Simulation summary

TlCoTe2 [P-3m1] by r²SCAN => rigidity modulus 26 GPa, modulus of elasticity 65 GPa
sodium magnesium fluoride [Pnma] by r²SCAN => K_0 78 GPa; vs measured: bulk modulus = 75.6 GPa (single crystal, Brillouin scattering)